formula  symmetry  case  theory  remark  result  lab value
CdSiCS  P3m1  uniaxial strain ∥ [0001]: -0.5%  GGA-PBEsol  -  lattice parameter a 3.337 Å; c 6.376 Å; crystal density 4.986 g cm⁻³; average nearest-neighbor distance 2.079 Å; shortest C–X distance (X in the first shell) 1.979 Å; d_max from C to its first coordination shell 2.190 Å  -
IrSi  F-43m  at 12 GPa  RPBE  -  theoretical electronic band gap 0.00 eV  -
NbWMoC3  P-6m2  ordered P-6m2 structure with 14% unlike-atom pairs  r²SCAN  doubtful: it includes the strain energy of another functional's geometry  relative energy vs. P3m1 ordering 3.447 meV per atom  -
Pb2OF5  C2/m  -  GGA-PBEsol  -  m_e* 0.48 m₀  -
Mg3GeO4  Cmmm  -  LDA  -  m_e* 0.57 m₀  -
W  Im-3m  -  EAM (force field)  -  bulk modulus B 308 GPa  bulk modulus = 323.2 GPa (300 K)
PbAs2O6  P-31m  -  MACE-MPA-0 (machine-learned potential)  -  Voigt–Reuss–Hill shear modulus 52.52 GPa; Young's modulus (Voigt–Reuss–Hill average) 134.9 GPa; elastic stiffness c11 236.1 GPa; elastic stiffness c12 93.53 GPa; elastic stiffness c13 48.01 GPa; elastic stiffness c33 136.3 GPa  -
Ba2ScNbO6  P4/mmm  -  GGA-PBEsol  -  ΔH_f -3.17 eV atom⁻¹  -
Ca2CuFeO4  P4/mmm  biaxially strained by +2.4% in the (001) plane  GGA-PBEsol  -  density of states within about 0.2 eV of the Fermi energy 0.411 states/eV per atom; near-E_F spin polarization -62.28 %; largest atomic spin magnetic moment 2.963 μB; elastic strain energy 12.67 meV per atom; ⟨σ_∥⟩ (tension positive) 7.875 GPa  -
SiGe5  P21  -  GFN1-xTB (tight binding)  -  V/N 22.0 A^3/atom  -
VNbC  P3m1  -  GGA-PBEsol  -  ρλ figure of merit for c-axis transport 18.17 10⁻¹⁶ Ω m²  -
Rb2CuBiF6  P4/mmm  -  GGA-PBE  -  V/N 20.0 A^3/atom  -
VFeC  P3m1  pressurized to 2 GPa  GGA-PBEsol  -  V/N 9.7 A^3/atom  -
ZnSiN2  P3m1  +0.75% biaxial strain in the (0001) plane  HSE06@PBE  -  theoretical electronic band gap 2.16 eV  -
ordered Ta0.5Nb0.5C  Pmm2  -  r2SCAN+rVV10  -  density of states within about 0.2 eV of the Fermi energy 0.798 states/eV per atom; ⟨v_F⟩ 3.532 10⁵ m/s  -
ordered Sn0.75Si0.25Se2  P-3m1  biaxially strained by -2.25% in the (0001) plane  PBE+D3(BJ)  doubtful: the gap is so narrow that the bands may be crossed or inverted  theoretical direct gap E_g,dir 0.605 eV  -
BaCoC2O6  C2/m  -  PBE+U  -  theoretical band gap on the k-point mesh, which may exceed the true gap (0 if below 0.1 eV) 2.77 eV  -
Cs3Ta2NbO9  P-3m1  -  LDA  -  theoretical direct gap E_g,dir 1.566 eV  -
Ti2Si3C5  P3m1  +0.5% uniaxial strain along [0001]  GGA-PBEsol  doubtful  directionally averaged hole effective mass (harmonic mean) 0.858 m₀  -
GeHfO4  Cmmm  uniaxial strain ∥ [001]: -2.4%  GGA-PBE  -  V/N 11.3 A^3/atom  unstrained GeHfO4 (I41/a): volume = 10.34 Å³/atom (diffraction)
ZrZn  Pm-3m  -  optB88-vdW  -  V/N 18.3 A^3/atom  volume = 18.56 Å³/atom (diffraction)
TiSi2O6  C2  -  GGA-PBE  -  lattice parameter a 9.473 Å; b 5.053 Å; c 5.766 Å; crystal density 2.408 g cm⁻³; average nearest-neighbor distance 1.653 Å; cell angle beta (conventional cell) 91.18 °  -
HgAl5  P-6m2  -  PET-OMAD-S (machine-learned potential)  -  ΔH_f 0.09 eV atom⁻¹  -
HfO2 (hafnium oxide)  Pca21  -  GGA-PBE  -  ΔH_f -3.59 eV atom⁻¹  HfO2 (monoclinic, P21/c): formation enthalpy = -1144.7 kJ/mol (298 K)